Calculated properties

With r2SCAN meta-GGA, we obtain for VRhCo4 (space group F-43m) (remark: doubtful) a V/N of 12 Å^3/atom.
With DFT (PBEsol), we obtain for MgHgS2 (space group P-4m2) a longitudinal sound velocity vl (polycrystalline) of 4.007 km/s, a transverse wave speed cT in a polycrystalline solid of 1.819 km/s and an elastic Debye temperature θD of 212.2 K.
With HISS, we obtain for monoclinic CsRbH2S2 (space group #6) a lowest zone-center optical phonon frequency (negative if imaginary) of 30.61 cm-1.
Calculations on rhombohedral Hf2Ta3Pt (space group #166) (with the lattice vectors of Hf2V3Pt) with mBEEF yield a density of states within about 0.2 eV of the Fermi energy of 0.561 states/eV per atom.
Calculations on Ti3Ru4Ta (space group Pmmm) with LAK yield a density of states within about 0.2 eV of the Fermi energy of 0.296 states/eV per atom.
With r2SCAN meta-GGA, we obtain for orthorhombic LaSCl (space group #62) a V/N of 24 Å^3/atom. Experiment gives LaSCl (Pbcm) a volume of 28.01 Å³/atom (diffraction).
Calculations on hexagonal Cs4Na2PAs (space group #187) with r2SCAN meta-GGA yield a V/N of 40 Å^3/atom.
Calculations on InGaBP3 (space group P63mc) (-3% biaxial strain in the (0001) plane) with r2SCAN meta-GGA yield an energy relative to the unstrained structure of 21.12 meV/atom and a mean in-plane stress σ∥ (positive = tensile) of -6.244 GPa.
Calculations on KLi2PS4 (space group I-42m) (on the lattice of KLi2AsS4) with DFT (PBEsol) yield a static relative permittivity of 8.
With DFT-LDA, we obtain for CaBe2As2 (space group P-3m1) (remark: without LO-TO splitting) a highest Γ-point phonon frequency of 474 cm-1.
Calculations on tetragonal ordered SrS0.25Se0.75 (space group #123) with SCAN (remark: doubtful: it includes the strain energy of another functional's geometry) yield a heat of formation of -2.4 eV per atom.
With r2SCAN+D3(BJ), we obtain for trigonal HfMoS3Te (space group #156) (at a pressure of 2 GPa) a volume strain εV of -4.323 %.
With r2SCAN meta-GGA, we obtain for monoclinic MgMoO4 (space group #15) a calculated E_gap of 3.3 eV. Measurements on MgMoO4 (C2/m) find a band gap of 4.97 eV (single crystal, optical absorption edge).
Calculations on monoclinic Y6AlCr2N3 (space group #12) with r2SCAN meta-GGA (remark: not the ground state) yield a V/N of 20 Å^3/atom.
Calculations on α-Ta (-1.5% equibiaxial strain in (111)) with r2SCAN meta-GGA yield an ab-plane electron-phonon resistivity at room temperature of 14.31 μΩ cm, a c-axis electron-phonon resistivity at room temperature of 14.11 μΩ cm, a total EPC strength λ of 1.044 and an electron mean free path at room temperature of 3.343 nm. As measured, unstrained Ta (Im-3m) has an electron–phonon coupling constant of 0.65 (empirical value). As measured, unstrained Ta (bcc, Im-3m) has a resistivity of 12.5 μΩ cm (298 K).
Calculations on monoclinic YGe (space group #11) with HSE06 hybrid DFT yield a calculated E_gap of 0.0 eV. As measured, YGe (Cmcm) has a band gap of 0 eV (metallic, no gap).
With HSE06 hybrid DFT, we obtain for Sn5Si3C2 (space group R3m) a density of states within about 0.2 eV of the Fermi energy of 0.394 states/eV per atom.
With DFT (PBEsol), we obtain for cubic V3Te (space group #223) a ν_VRH of 0.264, a longitudinal sound velocity vl (polycrystalline) of 6.462 km/s, a transverse wave speed cT in a polycrystalline solid of 3.657 km/s and an elastic Debye temperature θD of 499.1 K.
With MS0, we obtain for trigonal W4V2CN (space group #164) a calculated E_gap of 0.0 eV.
Calculations on orthorhombic AgTaWMo (space group #35) with PBEsol+DMFT yield a largest screened d-shell local moment in the paramagnetic phase of 0.108 Bohr magnetons, an instantaneous d-shell moment (maximum over sites) of 1.779 Bohr magnetons and a quasi-particle mass in units of the bare band mass of 1.056.
With DFT (PBEsol), we obtain for AuCuF6 (space group R-3) a lowest zone-center optical phonon frequency (negative if imaginary) of 71.36 cm-1.
Calculations on monoclinic HgIn2PbCl4 (space group #12) with HSE06 hybrid DFT yield a calculated lowest direct band-gap energy E_dir of 2.768 eV and a direction-averaged hole mass mh (harmonic mean) of 0.741 m₀.
Calculations on orthorhombic CdGePAs (space group #24) with DFT-LDA yield a V/N of 23 Å^3/atom.
With TM, we obtain for cubic Mo6GaGe (space group #200) a density of states within about 0.4 eV of the Fermi energy of 0.467 states/eV per atom and an E_mix (ref. Mo3Ge and Mo3Ga, both Pm-3n) of -8.144 meV/atom.